## Bi3 Se2 Te2 (No. 12)
r²SCAN+rVV10 results
modulus of rigidity: 10 GPa
elastic modulus (E): 27 GPa

## TaMo2 (Fmmm)
DFT (r2SCAN) results
modulus of rigidity: 100 GPa
elastic modulus (E): 266 GPa

## Co4 Fe3 Mn1 (No. 229)
DFT (r2SCAN) results
modulus of rigidity: 125 GPa
elastic modulus (E): 311 GPa

## Ag18 Mn1 N6 O18 Se5 (No. 1)
DFT (r2SCAN) results
modulus of rigidity: 10 GPa
elastic modulus (E): 28 GPa

## Cu3 Li4 Mn3 O16 Sn2 (No. 8)
r²SCAN+U results
modulus of rigidity: 66 GPa
elastic modulus (E): 173 GPa

## HfNb2C3 (C2/m)
DFT (r2SCAN) results
modulus of rigidity: 211 GPa
elastic modulus (E): 510 GPa

## Co4 Ga3 Nb1 (No. 229)
DFT (r2SCAN) results
modulus of rigidity: 92 GPa
elastic modulus (E): 233 GPa

## Cd3ZnSe4 (I-42m)
r²SCAN+rVV10 results
modulus of rigidity: 17 GPa
elastic modulus (E): 47 GPa

## Cu3 Ga8 Ni2 (No. 166)
DFT (r2SCAN) results
modulus of rigidity: 59 GPa
elastic modulus (E): 151 GPa

## Ga1 Mn1 Ni3 (No. 12)
DFT (r2SCAN) results
modulus of rigidity: 73 GPa
elastic modulus (E): 193 GPa

## Ta2 Te1 (No. 129)
r²SCAN+D4 results
modulus of rigidity: 26 GPa
elastic modulus (E): 68 GPa

## Mg1 Zr2 (No. 166)
DFT (r2SCAN) results
modulus of rigidity: 45 GPa
elastic modulus (E): 112 GPa

## Ba1 F4 Fe1 (No. 36)
DFT (r2SCAN) results
modulus of rigidity: 23 GPa
elastic modulus (E): 62 GPa

## MgSiO₃ post-perovskite
DFT (r2SCAN) results
modulus of rigidity: 130 GPa
elastic modulus (E): 326 GPa
measured: MgSiO3 (Pnma): shear modulus 177 GPa (Brillouin scattering); MgSiO3 (phase not stated): Young's modulus 90 GPa (ceramic)

## Ag6Mo10O33 (P-1)
DFT (r2SCAN) results
modulus of rigidity: 17 GPa
elastic modulus (E): 47 GPa

## ordered Sc₀.₂₅Al₀.₇₅N (No. 6)
r²SCAN+rVV10 results
modulus of rigidity: 92 GPa
elastic modulus (E): 238 GPa